| crystal | symmetry | case | experiment | theory | remark | average volume per atom [Å³/atom] |
|---|---|---|---|---|---|---|
| SnTe | Pm-3m | under an applied pressure of 4 GPa | SnTe (Fm-3m) at ambient pressure: volume = 31.55 Å³/atom (diffraction) | WC | - | 26.0 |
| AlCoIrNb | P4_2/mmc | - | - | PET-OMat-S (machine-learned potential) | - | 14.6 |
| MoRu3 | Pmm2 | +2% uniaxial strain along [010] | - | PBEsol | - | 13.9 |
| Cd5Se4Te2Zn | P3m1 | - | - | r2SCAN | - | 29.9 |
| CeCoGeH | P4/nmm | - | volume = 15.78 Å³/atom (diffraction) | PBEsol | - | 14.1 |
| HfO4Zr | P-4m2 | - | - | r2SCAN | - | 11.1 |
| BCU | Cmcm | ε_biax = +1.6% in the (001) plane | - | PBEsol | - | 11.7 |
| Mo3Te8W | Imm2 | - | - | rev-vdW-DF2 | - | 25.4 |
| FeO6Sr2W | Fm-3m | AFM, alternating (001) planes | FeO6Sr2W (P21/c): volume = 12.57 Å³/atom (diffraction) | PBEsol | - | 11.8 |
| CaGa2O6Si | Cc | - | - | SevenNet-l3i5 (machine-learned potential) | - | 11.6 |
| Ag2S4SbSn | P2/m | - | - | PET-OMat-S (machine-learned potential) | - | 21.2 |
| GeF4 | C2/c | - | GeF4 (I-43m): volume = 16.50 Å³/atom (diffraction) | r2SCAN+D3(BJ) | - | 13.9 |
| PbY2Zn2 | P4/mbm | - | - | r2SCAN+rVV10 | - | 22.9 |
| TiV2Mn | Fm-3m | - | - | LAK | doubtful: a missing or small moment may come from starting with too little spin, or none | 13.7 |
| F6MgRh | R-3 | - | - | PBEsol | - | 12.6 |
| Cu2MgSnTe4 | Amm2 | - | - | r2SCAN | - | 30.0 |
| Ni2PdCuSn4 | P-3m1 | - | - | SevenNet-l3i5 (machine-learned potential) | - | 18.6 |
| Cl6CsTa | F-43m | - | - | r2SCAN | - | 34.8 |
| PdAu6Sn | I4/mmm | - | - | PET-OMat-S (machine-learned potential) | - | 18.2 |
| CuF6Rb2Rh | Fm-3m | - | - | PBEsol | - | 14.2 |
| C6H16O14 | P-1 | under an applied pressure of 0.5 GPa | C6H16O14 (P-1) at ambient pressure: volume = 7.50 Å³/atom (295 K, diffraction) | r2SCAN+D3(BJ) | - | 7.1 |
| Ag4AuCuTa2Te8 | I-4m2 | - | - | PBEsol | - | 29.9 |
| B2 PY | - | - | PY (Fm-3m): volume = 22.57 Å³/atom (diffraction) | MS2 | - | 20.8 |
| C14H14N4O6 | P-1 | - | volume = 9.08 Å³/atom (100 K, diffraction) | r2SCAN+D3(BJ) | - | 8.7 |
| GeSi3Sn4 | Cm | - | - | SevenNet-0 (machine-learned potential) | - | 28.1 |
| AlInPSb | P3m1 | - | - | BEEF-vdW | - | 28.6 |
| As2Ga3InP2 | Pmm2 | - | - | PET-OMat-S (machine-learned potential) | - | 23.6 |
| FeMn4Ni4Pt | P4/m | - | - | HSE06 | doubtful: it relaxed to a cell whose proportions differ from the given one's by over 8% | 13.6 |
| C2H18CdN2O12S2 | P-1 | -0.8% biaxial strain in the (001) plane | unstrained C2H18CdN2O12S2 (P-1): volume = 9.09 Å³/atom (293 K, diffraction) | PET-OMat-S+D3(BJ) (machine-learned potential) | - | 8.9 |
| NpBr3 | P63/m | +0.8% biaxial strain in the (0001) plane | unstrained NpBr3 (P63/m): volume = 29.73 Å³/atom (diffraction) | HSE03 | - | 30.6 |
| AsF4 | P1 | - | - | CHGNet 0.3.0+D3(BJ) (machine-learned potential) | - | 14.9 |
| BiCuS | P1 | - | - | r2SCAN | - | 23.9 |